First-principles data

monoclinic ZnMnIn₄S₈ (space group Cm) / r2SCAN+rVV10 / density 4.29 g/cm3 / energy relative to competing phases 38 meV per atom / cohesive energy of the solid 3.71 eV per atom
rhombohedral Ca₂GaSbO₆ (space group R3̄) / DFT (r2SCAN) / magnetic moment 0.00 μB/atom
NaReO4 (space group I41/a) / r2SCAN+rVV10 / ΔHf -2.00 eV per atom; vs experiment: formation enthalpy = -1057 kJ/mol (evaluated thermochemical data)
tetragonal ZrAl₂Ge (space group P4/mmm) / DFT (r2SCAN) / V/N 17.3 A^3/atom
tetragonal KInTe₂(110) (space group I4/mcm) / r2SCAN+rVV10 (remark: may be polar) / surface energy per unit area 0.76 J/m^2
orthorhombic Cd₃TeS₂(132) (space group Fdd2) / DFT (r2SCAN) / surface energy per unit area 0.37 J/m^2
cubic PtGeTe (space group P2₁3) / HSE06 with spin-orbit coupling where it matters, averaged at 300 K, over all directions / avg. mh* at the HSE06 level 0.22 m_0
cubic In₅Se₈ (space group F4̄3m) / r2SCAN+rVV10 / shear modulus μ 9 GPa / E 24 GPa
cubic PaHfTc₂(110) (space group Fm3̄m) / r2SCAN+rVV10 / surface energy per unit area 2.11 J/m^2
triclinic MgS₂O₇ (space group P1̄) / hybrid DFT (HSE06) / V/N 13.8 A^3/atom
2H-MoTe2 (space group P63/mmc) / r2SCAN+D4 / exfoliation energy per unit area 20.0 meV/Å² / exfoliation energy excluding the vdW contribution 4.86 meV/Å²
orthorhombic YMoO₃(100) (space group Pnma), on: cation / r2SCAN+U (remark: with the NH3 split) / E_ads (NH₃, metal/metalloid ion site) -2.01 eV
tetragonal GaSnSbO₆ (space group P4₂nm) / DFT (r2SCAN) / V/N 11.2 A^3/atom
monoclinic V₅C₂ (space group C2/c) / DFT (PBEsol) / magnetic moment 0.00 μB/atom
orthorhombic LaGaO₃ (space group Pnma), Naᵢ defect / the study of a defect (r2SCAN, against HSE06's band edges, with one trapped carrier's self-interaction removed) / E_f(defect) at EF = (EV + EC)/2 for the most favorable chemical potentials 4.03 eV / interstitial E_f at EF = Eg/2 (elemental chemical potential) 3.13 eV
tetragonal Be₁₆Ge₈Si₇CP₃₂ (space group I4̄) / r2SCANh / ΔHf -0.36 eV per atom
Y2FeCrO6 (space group P21/c) / r2SCAN+rVV10 / ΔHf -3.07 eV per atom
monoclinic AgCuIn₂Te₂Se₂ (space group C2), Clᵢ defect / r2SCAN+rVV10, against HSE06's band edges / acceptor energy level EA measured from the top of the valence band 0.54 eV / energy separation between the deepest defect level and the nearest band edge 0.24 eV
tetragonal SrMg₆Sn₂ (space group P4/mmm) / DFT (r2SCAN) / incompressibility 41 GPa
monoclinic Ti₃Nb₂C₅ (space group C2/m) / DFT (r2SCAN) / magnetic moment 0.00 μB/atom
tetragonal Ta₃Ga₂ (space group P4/mbm) / r2SCAN+rVV10 / incompressibility 206 GPa
SnS (space group Pnma) / HSE06+D3 / computed minimum direct energy gap 1.21 eV / computed band gap with SOC 0.90 eV / density 5.43 g/cm3 / energy relative to competing phases -101 meV per atom; vs experiment: smallest direct gap = 1.5 eV (orthorhombic alpha), band gap = 1.1 eV (orthorhombic, approximate), density = 5.197 g/cm³ (herzenbergite, calculated from cell, X-ray)
Zr5Sb3S (space group P63/mcm), (11-22) surface / the study of adsorption in HSE06 (starting from r2SCAN's structures) / HSE06 ΔE_ads(H) -1.00 eV / HSE06 ΔE_ads(N) -2.12 eV / E_ads(H) − E_ads(N) (HSE06) 1.12 eV
InSnTe (space group R-3m) / hybrid DFT (HSE06) / computed minimum direct energy gap 0.36 eV / computed band gap with SOC 0.22 eV